{"compound": "CsCrF4", "space_group": "P-62m, hexagonal", "method": "r2SCAN+U", "E_f [eV atom⁻¹]": -3.12}
{"compound": "Ni2V4O9", "space_group": "Cc, monoclinic", "method": "r2SCAN+U+rVV10", "E_f [eV atom⁻¹]": -2.15}
{"compound": "ordered Mg0.5Cd0.5O", "space_group": "Pna21, orthorhombic", "method": "DFT-r2SCAN", "E_f [eV atom⁻¹]": -2.02}
{"compound": "1T-VS2", "space_group": "P-3m1", "method": "r2SCAN+rVV10", "E_f [eV atom⁻¹]": -1.04}
{"compound": "rubidium difluorophosphate", "space_group": "Pnma, orthorhombic", "method": "DFT-r2SCAN", "E_f [eV atom⁻¹]": -2.71}
{"compound": "YZnAl", "space_group": "P63/mmc, hexagonal", "method": "DFT-r2SCAN", "E_f [eV atom⁻¹]": -0.52}
{"compound": "CaLa2Ag4Al7", "space_group": "Immm, orthorhombic", "method": "DFT-r2SCAN", "E_f [eV atom⁻¹]": -0.36}
{"compound": "orthorhombic GdVO3", "method": "r2SCAN+U", "E_f [eV atom⁻¹]": -3.23}
{"compound": "dimolybdenum nitride", "space_group": "I41/amd, tetragonal", "method": "DFT-r2SCAN", "E_f [eV atom⁻¹]": -0.32, "experiment": "formation enthalpy = -81.9 kJ/mol (at 298 K, by combustion calorimetry)"}
{"compound": "Nd10In3Te3", "space_group": "P-62m, hexagonal", "method": "DFT-r2SCAN", "E_f [eV atom⁻¹]": -0.89}
{"compound": "NiPt8", "space_group": "I4/mmm", "method": "DFT-r2SCAN", "E_f [eV atom⁻¹]": -0.05}
{"compound": "TiTa8", "space_group": "I4/mmm, tetragonal", "method": "DFT-r2SCAN", "E_f [eV atom⁻¹]": 0.03}
{"compound": "Y3VO6", "space_group": "R-3, rhombohedral", "method": "DFT-HSE06", "E_f [eV atom⁻¹]": -3.49}
{"compound": "Ba2NbO3N", "space_group": "Cmcm, orthorhombic", "method": "DFT-r2SCAN", "E_f [eV atom⁻¹]": -2.66}
{"compound": "Na3Cu2FeO6", "space_group": "C2/m", "method": "r2SCAN+U", "E_f [eV atom⁻¹]": -1.39}
{"compound": "CaNi3Zn2", "space_group": "Cmmm, orthorhombic", "method": "DFT-r2SCAN", "E_f [eV atom⁻¹]": -0.25}
{"compound": "half-Heusler TaRhSn", "method": "DFT-r2SCAN", "E_f [eV atom⁻¹]": -0.52}
{"compound": "Pd3Bi2S2", "space_group": "I213", "method": "DFT-r2SCAN", "E_f [eV atom⁻¹]": -0.39}
{"compound": "omega-Zr", "space_group": "P6/mmm", "system": "no spin", "method": "DFT-r2SCAN", "E_f [eV atom⁻¹]": 0.00}
{"compound": "delta′-dititanium nitride", "space_group": "I41/amd, tetragonal", "method": "DFT-r2SCAN", "E_f [eV atom⁻¹]": -1.44, "experiment": "Ti2N (P42/mnm): formation enthalpy = -397.4 kJ/mol (handbook value quoted as experimental)"}
{"compound": "Si2BP", "space_group": "I-42d, tetragonal", "method": "r2SCANh", "E_f [eV atom⁻¹]": -0.21}
{"compound": "Fe2Co2Al", "space_group": "R-3m, rhombohedral", "method": "DFT-r2SCAN", "E_f [eV atom⁻¹]": -0.28}
{"compound": "Sc5Ti3N8", "space_group": "R-3m, rhombohedral", "method": "DFT-r2SCAN", "E_f [eV atom⁻¹]": -2.09}
{"compound": "Ca5O4(OH)2", "space_group": "P-3m1, trigonal", "method": "r2SCAN+rVV10", "E_f [eV atom⁻¹]": -2.79}